First-principles data

Formula	Symmetry	System	Functional	Remark	Result	measured
montroydite (HgO)	-	-1.6% biaxial strain in the (010) plane	DFT (LDA)	doubtful: it relaxed to a cell whose proportions differ from the given one's by over 8%	conduction-band effective mass 0.57 m0	-
La₂CdZnP₂O₂	No. 115	-	BEEF-vdW	-	bulk modulus K 66 GPa	-
NiAg₄	No. 71	-	DFT (r2SCAN)	-	D(E) averaged from about 0.2 eV below to about 0.2 eV above E_F 0.474 states/eV per atom; arithmetic mean of the Voigt and Reuss shear moduli 29.68 GPa; Young's modulus (Voigt–Reuss–Hill average) 82.16 GPa; ν (Hill average) 0.384; polycrystalline P-wave velocity 3.923 km s⁻¹; polycrystalline transverse sound velocity 1.700 km s⁻¹	-
UIr₂Si₂	No. 139	-	HISS	-	D(E) averaged from about 0.4 eV below to about 0.4 eV above E_F 0.284 states/eV per atom; highest spin magnetic moment among all atomic sites 2.010 μB	UIr2Si2 (CaBe2Ge2 type, P4/nmm): ordered moment 0.1 μB (for U, neutron diffraction)
Sc4Ni3In	R-3m	on the lattice of Sc4Pd3In	hybrid DFT (HSE06)	-	theoretical band gap E_g 0.00 eV	-
Fe₁₂Si₅	No. 155	-	PBEsol+DMFT	-	theoretical band gap E_g 0.00 eV	-
Pt₃PdCo₄	No. 99	-	HLE17	-	net magnetization 1.09 μB/atom	-
MnRh3Ga2	P-3m1	spins up-up-down-down	DFT (r2SCAN)	-	highest spin magnetic moment among all atomic sites 3.953 μB	-
C₂H₆Zn	No. 14	at 0.5 GPa	CHGNet 0.3.0+D3(BJ) (machine-learned potential)	-	cell volume per atom 8.6 Å3/atom	C2H6Zn (P21/c) at ambient pressure: volume 10.61 Å³/atom (150 K, diffraction)
ScBi₃Sb₂Te₉	No. 156	+1% uniaxial strain along [11-20], other dimensions held	rev-vdW-DF2	-	theoretical minimum vertical band gap 0.293 eV	-
LiCd₂GaSe₃S	No. 9	-	PET-OMat-S+D3(BJ) (machine-learned potential)	-	cell volume per atom 24.7 Å3/atom	-
CSe₂	No. 136	-	PET-OMAD-S+D3(BJ) (machine-learned potential)	doubtful: it relaxed to a cell whose proportions differ from the given one's by over 8%	cell volume per atom 26.1 Å3/atom	-
C₁₀H₁₅N₃S₈	No. 1	-	RS-DDH	-	theoretical minimum vertical band gap 3.647 eV	-
Sc4BSb2	I4/mmm	-	PET-OMAD-S (machine-learned potential)	-	formation energy -0.81 eV/atom	-
Lu4AsP3	Pm-3m	-	DFT (PBEsol)	-	softest optical mode frequency at q = 0 (negative if unstable) 81.54 cm⁻¹	-
Au₂Se	No. 224	-	DFT (PBEsol)	-	orientationally averaged effective hole mass (harmonic average) 0.603 m0; arithmetic mean of the Voigt and Reuss shear moduli 1.88 GPa; Young's modulus (Voigt–Reuss–Hill average) 5.58 GPa; C11 68.48 GPa; C12 64.97 GPa	-
BaIrAlO₆	No. 163	-	SevenNet-0 (machine-learned potential)	-	formation energy -1.80 eV/atom	-
BaCaTiSe₄	No. 11	-	SevenNet-0 (machine-learned potential)	-	formation energy -1.65 eV/atom	-
SnWS₂Se₂	No. 164	-	rev-vdW-DF2	-	D(E) averaged from about 0.2 eV below to about 0.2 eV above E_F 0.274 states/eV per atom	-
MgCdHg2S4	P3m1	-	DFT (PBEsol)	-	cell volume per atom 24.6 Å3/atom	-
Y₂Mn₂Ga₂Ge	No. 12	-	hybrid DFT (HSE06)	doubtful: it includes the strain energy of another functional's geometry	formation energy 0.20 eV/atom	-
Fe₈S₄TeSe₃	No. 107	+2.4% uniaxial strain along [100]	r²SCAN+D3(BJ)	-	lattice constant c 10.55 Å; density ρ 5.578 g/cc; avg. NN distance r_NN 2.179 Å; shortest Fe nearest-neighbour distance 2.120 Å; longest Fe–X distance (X = first-shell neighbor) 2.609 Å; average transverse strain -0.934 %	-
NiRhCu₃	No. 44	-	SevenNet-l3i5 (machine-learned potential)	-	formation energy 0.04 eV/atom	-
VRu₃	No. 194	-	BLYP	doubtful: it includes the strain energy of another functional's geometry	formation energy -0.10 eV/atom	-